Formula, Symmetry, Case, Method, Remark, Result, experimental value
SnGe, P63/mmc, -, GFN1-xTB (tight binding), doubtful: it relaxed to a cell whose proportions differ from the given one's by over 8%, Hill-averaged shear modulus G_H 31.75 GPa; E_VRH 86.00 GPa; energy relative to wurtzite -170.7 meV/atom; Poisson's ratio (Hill) 0.354; longitudinal wave velocity of the polycrystalline aggregate 4.350 km/s; polycrystalline transverse sound velocity 2.065 km/s, -
ordered CuTe0.5Se0.5, "P-6m2, no. 187", -, MACE-MPA-0 (machine-learned potential), doubtful: it relaxed to a cell whose proportions differ from the given one's by over 8%, Hill-averaged shear modulus G_H 3.85 GPa; E_VRH 11.36 GPa; C11 89.12 GPa; C12 71.56 GPa; C13 65.35 GPa; C33 89.90 GPa, -
rock-salt LiBr, Fm-3m, -, PBE, -, Hill-averaged shear modulus G_H 17.67 GPa; E_VRH 43.08 GPa; C11 45.39 GPa; C12 15.57 GPa; C44 19.80 GPa, "shear modulus 14.7 GPa (rock salt, 300 K, Hill average of single-crystal elastic constants, ultrasonic pulse), Young's modulus 37.67 GPa (NaCl structure, polycrystal, 298 K, Voigt-Reuss-Hill average of single-crystal constants, from single-crystal elastic constants), C11 39.4 GPa (rocksalt), C12 18.8 GPa (rock salt, single crystal), C44 19.3 GPa"
CdO6Sr2Te, "C2/m, no. 12", -, SevenNet-0+D3(BJ) (machine-learned potential), -, Hill-averaged shear modulus G_H 32.30 GPa; E_VRH 88.55 GPa; Poisson's ratio (Hill) 0.371; longitudinal wave velocity of the polycrystalline aggregate 5.083 km/s; polycrystalline transverse sound velocity 2.305 km/s; Debye temperature from elastic wave velocities 321.3 K, -
rutile tin(IV) oxide, -, -, r²SCAN, -, Hill-averaged shear modulus G_H 98.85 GPa; E_VRH 256.0 GPa; C11 256.3 GPa; C12 175.8 GPa; C13 151.2 GPa; C33 436.2 GPa, "shear modulus 98 GPa (polycrystal, 293 K), Young's modulus 263 GPa (298 K), C11 261.7 GPa (single crystal), C12 177.2 GPa (cassiterite (rutile structure), 298 K), C13 155.5 GPa (cassiterite (rutile structure), 298 K), C33 449.6 GPa (cassiterite (rutile structure), 298 K)"
ordered Ge0.5Si0.5S2, "P-4m2, no. 115", -, PBE+D3(BJ), -, Hill-averaged shear modulus G_H 19.44 GPa; E_VRH 48.83 GPa; C11 160.2 GPa; C12 -5.74 GPa; C13 11.04 GPa, -
ordered InTe0.5Se0.5, "R3m, no. 160", -, LDA, -, Hill-averaged shear modulus G_H 15.11 GPa; E_VRH 38.26 GPa; C11 64.54 GPa; C12 20.53 GPa; C13 14.07 GPa; C33 33.34 GPa, -
AlB2-type titanium diboride, -, -, PET-OMAD-S (machine-learned potential), -, Hill-averaged shear modulus G_H 248.4 GPa; E_VRH 555.1 GPa; C11 635.3 GPa; C12 61.73 GPa; C13 90.31 GPa; C33 443.8 GPa, "shear modulus 230 GPa (300 K), Young's modulus 570 GPa (ceramic, hot-pressed), C11 671 GPa (hexagonal), C12 56.5 GPa (single crystal, 300 K, rectangular parallelepiped resonance), C13 101 GPa (hexagonal), C33 454.5 GPa (single crystal, 300 K, rectangular parallelepiped resonance)"
hexagonal diamond elemental silicon, "P63/mmc, no. 194", -, PBE, -, Hill-averaged shear modulus G_H 64.06 GPa; E_VRH 154.6 GPa; C11 183.6 GPa; C12 46.63 GPa; C13 30.79 GPa, "Si (Fd-3m): shear modulus 68.9 GPa, Young's modulus 160 GPa (298 K)"
N2ScY, "P4/mmm, no. 123", -, PBEsol, doubtful, Hill-averaged shear modulus G_H 139.2 GPa; E_VRH 334.2 GPa; C11 370.0 GPa; C12 93.11 GPa; C13 91.39 GPa; C33 380.4 GPa, -
Pb6S7Sn, "R-3, no. 148", -, PET-OMAD-S (machine-learned potential), -, Hill-averaged shear modulus G_H 25.42 GPa; E_VRH 65.81 GPa; C11 86.71 GPa; C12 28.20 GPa; C13 45.05 GPa; C33 69.96 GPa, -
ordered CdS0.5Se0.5, "R3m, no. 160", -, PW91, -, Hill-averaged shear modulus G_H 15.67 GPa; E_VRH 42.67 GPa; C11 76.62 GPa; C12 40.04 GPa; C13 36.21 GPa, -
In2NOTi4, "P-3m1, no. 164", -, MACE-MPA-0 (machine-learned potential), -, Hill-averaged shear modulus G_H 69.37 GPa; E_VRH 178.1 GPa; C11 215.1 GPa; C12 77.69 GPa; C13 99.01 GPa; C33 268.9 GPa, -
AlGa2P3, "I-4m2, no. 119", at the lattice parameters of Ga2AlAs3, PET-MAD-S 1.6+D3(BJ) (machine-learned potential), -, Hill-averaged shear modulus G_H 44.38 GPa; E_VRH 103.1 GPa; C11 116.1 GPa; C12 7.06 GPa; C13 29.12 GPa; C33 94.38 GPa, -
BGaP2, "I212121, no. 24", -, PET-OMat-S (machine-learned potential), -, Hill-averaged shear modulus G_H 79.20 GPa; E_VRH 190.9 GPa; maximum phonon frequency at Γ (simulation cell) 665.3 cm^-1; total energy with respect to the P-4m2-ordered phase -40.95 meV/atom; Poisson's ratio (Hill) 0.205; empirically predicted hardness H_V 11.96 GPa, -
gallium monophosphide, -, at the lattice parameters of InP, r²SCAN, -, Hill-averaged shear modulus G_H 37.84 GPa; E_VRH 71.94 GPa; C11 69.48 GPa; C12 -2.00 GPa; C44 39.30 GPa, "unstrained GaP (zincblende, F-43m): shear modulus 58 GPa (isotropic polycrystal average), Young's modulus 142.9 GPa (isotropic polycrystal average)"
AlC2GaY6, "Fm-3m, no. 225", -, PBEsol, -, Hill-averaged shear modulus G_H 66.31 GPa; E_VRH 157.2 GPa; C11 183.0 GPa; C12 33.41 GPa; C44 61.18 GPa; Poisson's ratio (Hill) 0.185, -
GaO6V3, "R3, no. 146", -, MACE-MPA-0 (machine-learned potential), doubtful, Hill-averaged shear modulus G_H 13.14 GPa; E_VRH 35.40 GPa; C11 102.7 GPa; C12 63.99 GPa; C13 10.92 GPa; C33 38.33 GPa, -
beta-trimagnesium diarsenide, -, -, SevenNet-0 (machine-learned potential), -, Hill-averaged shear modulus G_H 16.44 GPa; E_VRH 44.63 GPa; C11 84.88 GPa; C12 48.39 GPa; C13 31.38 GPa; C33 80.49 GPa, -
AgCu2Sn, Pmm2, -, MACE-MPA-0 (machine-learned potential), -, Hill-averaged shear modulus G_H 25.01 GPa; E_VRH 68.49 GPa; Poisson's ratio (Hill) 0.369; longitudinal wave velocity of the polycrystalline aggregate 3.648 km/s; polycrystalline transverse sound velocity 1.660 km/s; Debye temperature from elastic wave velocities 220.3 K, -
calcium metatantalate, "P42/mnm, no. 136", -, PET-OMat-S (machine-learned potential), -, Hill-averaged shear modulus G_H 77.29 GPa; E_VRH 201.8 GPa; C11 233.1 GPa; C12 153.6 GPa; C13 105.6 GPa; C33 373.4 GPa, -
Bi7Pt4Sb, "R3, no. 146", -, PET-MAD-S 1.6 (machine-learned potential), -, Hill-averaged shear modulus G_H 35.30 GPa; E_VRH 93.84 GPa; C11 136.4 GPa; C12 67.88 GPa; C13 69.36 GPa; C33 137.8 GPa, -
indium monoiodide, "Cmcm, no. 63", -, rev-vdW-DF2, -, Hill-averaged shear modulus G_H 9.05 GPa; E_VRH 22.89 GPa; Poisson's ratio (Hill) 0.265, -
Ga2In2SSe3, "P3m1, no. 156", -, PET-MAD-S 1.6+D3(BJ) (machine-learned potential), -, Hill-averaged shear modulus G_H 18.62 GPa; E_VRH 46.92 GPa; C11 83.95 GPa; C12 25.80 GPa; C13 12.72 GPa; C33 43.10 GPa, -
HfO4W, "P4/mmm, no. 123", -, MACE-MPA-0 (machine-learned potential), -, Hill-averaged shear modulus G_H 97.59 GPa; E_VRH 261.9 GPa; Poisson's ratio (Hill) 0.342; longitudinal wave velocity of the polycrystalline aggregate 6.098 km/s; polycrystalline transverse sound velocity 2.990 km/s; Debye temperature from elastic wave velocities 452.2 K, -
Al3O6Ti, "R3, no. 146", -, MACE-MPA-0 (machine-learned potential), -, Hill-averaged shear modulus G_H 110.8 GPa; E_VRH 283.7 GPa; C11 408.1 GPa; C12 168.8 GPa; C13 119.2 GPa; C33 327.0 GPa, -
ordered Cd0.5Zn0.5S, "P-4m2, no. 115", -, r²SCAN, -, Hill-averaged shear modulus G_H 24.73 GPa; E_VRH 66.31 GPa; C11 109.5 GPa; C12 36.24 GPa; C13 60.13 GPa, -
ordered Cu2Sb0.5As0.5, "P4mm, no. 99", -, PET-MAD-S 1.6 (machine-learned potential), -, Hill-averaged shear modulus G_H 19.74 GPa; E_VRH 55.73 GPa; C11 142.5 GPa; C12 71.32 GPa; C13 88.40 GPa; C33 176.1 GPa, -
ordered Cd0.5Hg0.5S, "P-4m2, no. 115", at the lattice parameters of CdHgSe2, PET-OMat-S (machine-learned potential), -, Hill-averaged shear modulus G_H 15.20 GPa; E_VRH 37.81 GPa; C11 49.05 GPa; C12 6.85 GPa; C13 17.89 GPa; C33 38.19 GPa, -
Cd2MgSSe2, I-4m2, -, SevenNet-l3i5 (machine-learned potential), -, Hill-averaged shear modulus G_H 16.60 GPa; E_VRH 44.62 GPa; C11 74.84 GPa; C12 27.88 GPa; C13 40.79 GPa; C33 60.02 GPa, -
AgAl2PdSn2, "P-6m2, no. 187", -, PET-OMat-S (machine-learned potential), -, Hill-averaged shear modulus G_H 10.78 GPa; E_VRH 30.65 GPa; C11 98.51 GPa; C12 80.17 GPa; C13 46.85 GPa; C33 69.43 GPa, -
rorisite (CaFCl), P4/nmm, -, AM05, -, Hill-averaged shear modulus G_H 28.17 GPa; E_VRH 72.21 GPa; C11 98.10 GPa; C12 30.13 GPa; C13 43.28 GPa, -